Computed values

monoclinic MnCo3B4 [Pm]; r2SCAN; maximum on-site magnetic moment 2.20 μB; magnetization 0.42 T; magnitude of the spin polarization at the Fermi level 64 %; energy of the lowest non-ferromagnetic order relative to the ferromagnetic state 12 meV per magnetic atom [expt.: Co0.75Mn0.25B (alloy, Pnma): saturation moment per atom = 0.2646 μB (VSM)]
tetragonal distrontium rhodate [I4/mmm]; r2SCAN (remark: the magnetic order is undecided); maximum on-site magnetic moment 0.59 μB; magnetization 0.14 T; magnitude of the spin polarization at the Fermi level 91 %; energy of the lowest non-ferromagnetic order relative to the ferromagnetic state 1 meV per magnetic atom
cubic Y2AuSn [Fm-3m]; r2SCAN+rVV10; maximum on-site magnetic moment 0.19 μB; magnetization 0.09 T; magnitude of the spin polarization at the Fermi level 33 %; energy of the lowest non-ferromagnetic order relative to the ferromagnetic state 9 meV per magnetic atom
KBaGdMo3O12 [C2]; r2SCAN+U (remark: the magnetic order is undecided); maximum on-site magnetic moment 6.89 μB; magnetization 0.00 T; energy of the lowest non-ferromagnetic order relative to the ferromagnetic state 0.0 meV per magnetic atom
triclinic Cu2Mg(PO4)2 [P-1]; r2SCAN+U; maximum on-site magnetic moment 0.75 μB; magnetization 0.00 T; energy of the lowest non-ferromagnetic order relative to the ferromagnetic state -7 meV per magnetic atom
cubic Cu6CoO8Cl [Fm-3m]; r2SCAN+U; maximum on-site magnetic moment 2.60 μB; magnetization 0.00 T; magnitude of the spin polarization at the Fermi level 100 %; energy of the lowest non-ferromagnetic order relative to the ferromagnetic state -21 meV per magnetic atom
Ca2NbO4 [Pbam]; HSE06; maximum on-site magnetic moment 0.43 μB; magnetization 0.00 T; energy of the lowest non-ferromagnetic order relative to the ferromagnetic state -24 meV per magnetic atom
monoclinic SrCaCrNbO6 [Pc]; r2SCAN+U; maximum on-site magnetic moment 2.38 μB; magnetization 0.00 T; energy of the lowest non-ferromagnetic order relative to the ferromagnetic state -17 meV per magnetic atom
zinc-blende cobaltous oxide; r2SCAN; maximum on-site magnetic moment 2.29 μB; magnetization 0.00 T; energy of the lowest non-ferromagnetic order relative to the ferromagnetic state -139 meV per magnetic atom [expt.: CoO (NaCl type): ordered moment = 3.8 μB (for Co, low temperature, type 2 structure, moment 11.5 deg from [001], neutron diffraction)]
orthorhombic Ag2MnSiSe4 [Pmn21]; r2SCAN; maximum on-site magnetic moment 4.29 μB; magnetization 0.00 T; energy of the lowest non-ferromagnetic order relative to the ferromagnetic state -5 meV per magnetic atom
LiVSiO4 [Pnma]; r2SCAN+U (remark: the magnetic order is undecided); maximum on-site magnetic moment 1.56 μB; magnetization 0.34 T; energy of the lowest non-ferromagnetic order relative to the ferromagnetic state 0.0 meV per magnetic atom
monoclinic CaTiF5 [C2/c]; r2SCAN+U (remark: the magnetic order is undecided); maximum on-site magnetic moment 0.70 μB; magnetization 0.11 T; energy of the lowest non-ferromagnetic order relative to the ferromagnetic state 0.0 meV per magnetic atom
Y2FeSbO7 [Imma]; r2SCAN; maximum on-site magnetic moment 3.91 μB; magnetization 0.00 T; energy of the lowest non-ferromagnetic order relative to the ferromagnetic state -92 meV per magnetic atom
cubic Ti6IrGa [Pm-3]; r2SCAN; maximum on-site magnetic moment 0.44 μB; magnetization 0.33 T; magnitude of the spin polarization at the Fermi level 16 %; energy of the lowest non-ferromagnetic order relative to the ferromagnetic state 7 meV per magnetic atom
orthorhombic chromium thiochloride [Pmmn]; r2SCAN+rVV10 (remark: the magnetic order is undecided); maximum on-site magnetic moment 2.76 μB; magnetization 0.58 T; energy of the lowest non-ferromagnetic order relative to the ferromagnetic state 0.0 meV per magnetic atom
triclinic Li2Fe3F8 [P-1]; r2SCAN+U; maximum on-site magnetic moment 3.45 μB; magnetization 0.32 T; energy of the lowest non-ferromagnetic order relative to the ferromagnetic state -14 meV per magnetic atom
perovskite MnVO3 [Pnma]; r2SCAN (remark: the magnetic order is undecided); maximum on-site magnetic moment 4.01 μB; magnetization 1.43 T; magnitude of the spin polarization at the Fermi level 100 %; energy of the lowest non-ferromagnetic order relative to the ferromagnetic state 1 meV per magnetic atom
D03 triiron aluminide; r2SCAN; maximum on-site magnetic moment 2.64 μB; magnetization 1.79 T; magnitude of the spin polarization at the Fermi level 71 %; energy of the lowest non-ferromagnetic order relative to the ferromagnetic state 121 meV per magnetic atom [expt.: ordered moment = 2.18 μB (DO3, for Fe, 300 K, Fe_II site, spin moment, corrected to perfect atomic order), saturation magnetisation = 1.1 T (293 K)]
Gd2Mo3O12 [C2/c]; r2SCAN (remark: the magnetic order is undecided); maximum on-site magnetic moment 6.88 μB; magnetization 0.70 T; energy of the lowest non-ferromagnetic order relative to the ferromagnetic state 0.0 meV per magnetic atom
monoclinic La7GeP5 [C2/m]; r2SCAN+rVV10 (remark: the magnetic order is undecided); maximum on-site magnetic moment 0.06 μB; magnetization 0.03 T; magnitude of the spin polarization at the Fermi level 1 %
GdV2O4 [Fddd]; r2SCAN+U; maximum on-site magnetic moment 6.83 μB; magnetization 0.00 T; energy of the lowest non-ferromagnetic order relative to the ferromagnetic state -66 meV per magnetic atom
tetragonal EuIrSi3 [I4mm]; r2SCAN; maximum on-site magnetic moment 6.66 μB; magnetization 0.00 T; magnitude of the spin polarization at the Fermi level 0.00 %; energy of the lowest non-ferromagnetic order relative to the ferromagnetic state -9 meV per magnetic atom
monoclinic Ni2CrSe4 [C2/m]; r2SCAN; maximum on-site magnetic moment 2.78 μB; magnetization 0.00 T; magnitude of the spin polarization at the Fermi level 0.00 %
orthorhombic Y2Co3Ge5 [Ibam]; r2SCAN; maximum on-site magnetic moment 0.93 μB; magnetization 0.06 T; magnitude of the spin polarization at the Fermi level 9 %; energy of the lowest non-ferromagnetic order relative to the ferromagnetic state 6 meV per magnetic atom
tetragonal MgMnTe2 [P-4m2]; r2SCAN+rVV10; maximum on-site magnetic moment 4.36 μB; magnetization 0.00 T; energy of the lowest non-ferromagnetic order relative to the ferromagnetic state -59 meV per magnetic atom
monoclinic Sr2ScMoO6 [P21/c]; r2SCAN; maximum on-site magnetic moment 0.52 μB; magnetization 0.09 T; magnitude of the spin polarization at the Fermi level 100 %; energy of the lowest non-ferromagnetic order relative to the ferromagnetic state 6 meV per magnetic atom
trirutile Cr2WO6; r2SCAN+U+rVV10; maximum on-site magnetic moment 2.39 μB; magnetization 0.00 T; energy of the lowest non-ferromagnetic order relative to the ferromagnetic state -11 meV per magnetic atom [expt.: ordered moment = 2.1 μB (tetragonal, for Cr, neutron diffraction)]
orthorhombic Ni3Rh5 [Cmmm]; r2SCAN; maximum on-site magnetic moment 1.01 μB; magnetization 0.67 T; magnitude of the spin polarization at the Fermi level 28 %; energy of the lowest non-ferromagnetic order relative to the ferromagnetic state 48 meV per magnetic atom
CuVF6 [P-1]; r2SCAN; maximum on-site magnetic moment 0.75 μB; magnetization 0.00 T; energy of the lowest non-ferromagnetic order relative to the ferromagnetic state -38 meV per magnetic atom
hexagonal Li2Ca3N6 [P63/mcm]; r2SCAN (remark: the magnetic order is undecided); maximum on-site magnetic moment 0.06 μB; magnetization 0.03 T; magnitude of the spin polarization at the Fermi level 15 %; energy of the lowest non-ferromagnetic order relative to the ferromagnetic state 4 meV per magnetic atom
hexagonal NbCrGe [P-62m]; r2SCAN+rVV10; maximum on-site magnetic moment 2.62 μB; magnetization 0.59 T; magnitude of the spin polarization at the Fermi level 66 %; energy of the lowest non-ferromagnetic order relative to the ferromagnetic state 30 meV per magnetic atom
hexagonal Fe3Zn4 [P63/m]; r2SCAN; maximum on-site magnetic moment 2.76 μB; magnetization 1.02 T; magnitude of the spin polarization at the Fermi level 19 %; energy of the lowest non-ferromagnetic order relative to the ferromagnetic state 58 meV per magnetic atom